Computed values

| Compound | Space group | Case | Method | Result | experiment |
|---|---|---|---|---|---|
| EuIr<sub>3</sub>Si<sub>2</sub> | No. 74 | - | GGA-PBE | enthalpy of formation -0.8 eV/atom | - |
| KCaScS<sub>3</sub> | No. 11 | - | r2SCAN+rVV10 | magnetic moment 0.0 μB/atom | - |
| Cs<sub>2</sub>MnO<sub>3</sub> | No. 63 | - | r2SCAN+U | enthalpy of formation -1.8 eV/atom | - |
| Mn3Fe5As4 | P4mm | - | r²SCAN | enthalpy of formation -0.2 eV/atom | - |
| Pd<sub>2</sub>Sn<sub>4</sub>Sb<sub>3</sub> | No. 166 | spin-unpolarized | r²SCAN | modulus of rigidity 20 GPa; Young's modulus of elasticity 56 GPa | - |
| Ta<sub>3</sub>NbC<sub>4</sub> | No. 221 | - | r²SCAN | enthalpy of formation -0.7 eV/atom | - |
| VMn<sub>2</sub>Sb<sub>3</sub> | No. 182 | - | r²SCAN | enthalpy of formation -0.2 eV/atom | - |
| LiMnSbSe4 | I-4 | - | r²SCAN | enthalpy of formation -0.6 eV/atom | - |
| ZrTi2Si6 | Cmcm | compare: mixture | RPBE | GGA-RPBE atomic volume 15.49 A^3/atom; E<sub>form</sub> (GGA-RPBE) -0.546 eV/atom | - |
| Ba<sub>2</sub>ZrGeO<sub>6</sub> | No. 225 | - | r²SCAN | atomic volume 13 A^3/atom | - |
| calcium chromite | No. 13 | - | r2SCAN+U | maximum local moment m<sub>max</sub> 2.40 μ_B; magnetic polarization J 0.00 T; lowest energy among non-FM spin configurations, referenced to FM -35 meV per magnetic atom | CaCr2O4 (Pnma): ordered moment = 2.88 μB (for Cr, 1.5 K, neutron powder diffraction) |
| K3CrTe2 | Ibam | - | r2SCAN+rVV10 | enthalpy of formation -0.8 eV/atom | - |
| strontium cobaltate | No. 136 | - | r2SCAN+U | magnetic moment 0.6 μB/atom | SrCoO3 (cubic perovskite, Pm-3m): saturation moment per atom = 0.5 μB |
| scheelite strontium tungsten oxide | No. 88 | - | r²SCAN | magnetic moment 0.0 μB/atom | - |
| CsYW<sub>2</sub>O<sub>8</sub> | No. 13 | - | HSE06 | magnetic moment 0.0 μB/atom | - |
| HfRe2 | Fd-3m | - | GGA-PBE | enthalpy of formation -0.3 eV/atom | - |
| BeP<sub>2</sub>O<sub>5</sub>F<sub>2</sub> | No. 57 | - | r2SCAN+rVV10 | atomic volume 14 A^3/atom | - |
| L10 PdHg | - | - | r²SCAN | mass density 14.57 g/cm^3; energy above the lowest-energy combination of other phases -34 meV atom⁻¹; cohesive energy 2.51 eV/atom; density of states at the Fermi level 0.25 per eV per atom | density = 15.09 g/cm³ (potarite, calculated from cell, X-ray) |
| KLu2F7 | Cmmm | - | PBEsol, harmonic | PBEsol frequency of the lowest zone-center optical mode (imaginary given as negative) 63 cm⁻¹; highest Γ-point phonon frequency without LO-TO splitting (PBEsol) 462 cm⁻¹; PBEsol frequency of the softest cell-doubling mode (negative values denote imaginary modes) 23 cm⁻¹; PBEsol minimum phonon frequency ω<sub>min</sub> (negative if imaginary, otherwise set to 0) 0 cm⁻¹; maximum lattice vibrational frequency at the PBEsol level 530 cm⁻¹; ⟨ω<sub>ph</sub>⟩ from PBEsol 234 cm⁻¹ | - |
| C14 Laves phase NbFe2 | P63/mmc | - | r²SCAN | atomic volume 14 A^3/atom | - |
| K<sub>3</sub>AuH<sub>5</sub> | No. 140 | - | r²SCAN | enthalpy of formation -0.2 eV/atom | - |
| Ca9Ag2Zn7 | Pmmm | - | r²SCAN | magnetic moment 0.0 μB/atom | - |
| BaVO<sub>3</sub> | No. 194 | - | r²SCAN | atomic volume 14 A^3/atom | - |
| (C4H6N2Br)Br | P21/m | - | r2SCAN+D4 | enthalpy of formation -0.1 eV/atom | - |